Hf<sub>2</sub>SiO in P6<sub>3</sub>/mmc, No. 194
functional: DFT-HSE06
volume per atom: 15 Å³/atom

Cd3Hg2Se5 in I-4m2, +2% uniaxial strain along [100]
functional: DFT-HSE06
volume per atom: 29 Å³/atom

Lu<sub>4</sub>Ir<sub>2</sub>AgAuC<sub>2</sub> in I4/mmm, No. 139
functional: MACE-MPA-0 (machine-learned potential)
volume per atom: 18 Å³/atom

SiO2 in P21/c, +0.75% biaxial strain in the (100) plane
functional: non-SCC DFTB (tight binding)
volume per atom: 14 Å³/atom
observed: unstrained SiO2 (P3221): volume = 12.55 Å³/atom (diffraction)

ZrSn2O6 in P-31m
functional: rigid-ion Morse (force field)
volume per atom: 12 Å³/atom

LiGaSe2 in I-42d
functional: r2SCAN+D4
volume per atom: 23 Å³/atom
observed: LiGaSe2 (Pna21): volume = 22.98 Å³/atom (diffraction)

B2 PdCu in Pm-3m, No. 221
functional: DFT (LDA)
volume per atom: 13 Å³/atom
observed: volume = 13.34 Å³/atom (diffraction)

Cd3BeS2Te2 in P3m1, at 6 GPa
functional: DFT-HSE06
volume per atom: 25 Å³/atom

Sc<sub>6</sub>Co<sub>4</sub>NiPd in I4/mmm, No. 139
functional: PET-OMat-S (machine-learned potential)
volume per atom: 16 Å³/atom

K<sub>2</sub>TeI<sub>6</sub> in Fm-3m, No. 225
functional: PET-MAD-S 1.6 (machine-learned potential)
volume per atom: 44 Å³/atom

scheelite SrWO4 in I41/a, -0.8% uniaxial strain along [110]
functional: PET-MAD-S 1.6 (machine-learned potential)
volume per atom: 15 Å³/atom

B19 VPt, uniaxial [001] strain of +3%
functional: rVV10
volume per atom: 15 Å³/atom
observed: unstrained VPt (P4/mmm): volume = 14.08 Å³/atom (diffraction)

SiTeI in C2/m, No. 12
functional: PET-MAD-S 1.6+D3(BJ) (machine-learned potential)
volume per atom: 35 Å³/atom

HgPb<sub>3</sub>Se<sub>3</sub>Te in R3m, No. 160
functional: GFN1-xTB (tight binding)
volume per atom: 29 Å³/atom

MgNbVO2F8 in Cm, +2.4% uniaxial strain along [100]
functional: r2SCAN+D3(BJ)
volume per atom: 15 Å³/atom

K5AuO2S in P4/mmm
functional: SCAN+rVV10
volume per atom: 27 Å³/atom

Sr<sub>3</sub>SnO<sub>4</sub> in Amm2, No. 38
functional: N12-SX
volume per atom: 17 Å³/atom

ordered InP<sub>0.6</sub>Sb<sub>0.4</sub> in I-4m2, No. 119
functional: PET-OMat-S (machine-learned potential)
volume per atom: 30 Å³/atom

ScAlWO<sub>6</sub> in P-31c, No. 163
functional: BEEF-vdW
volume per atom: 11 Å³/atom

VPd in Pmma, No. 51
functional: DFT-PBEsol
volume per atom: 14 Å³/atom

InGa3P2Sb2 in P3m1, +3% biaxial strain in the (0001) plane
functional: DFT-HSE06
volume per atom: 27 Å³/atom

Ag6As2O6SeS in R3
functional: rMS-RPBEl
volume per atom: 20 Å³/atom

Ga<sub>3</sub>PSb<sub>2</sub> in Imm2, No. 44
functional: DFT-r2SCAN
volume per atom: 26 Å³/atom

H5NBr2 in Imm2, at 4 GPa
functional: rVV10
volume per atom: 13 Å³/atom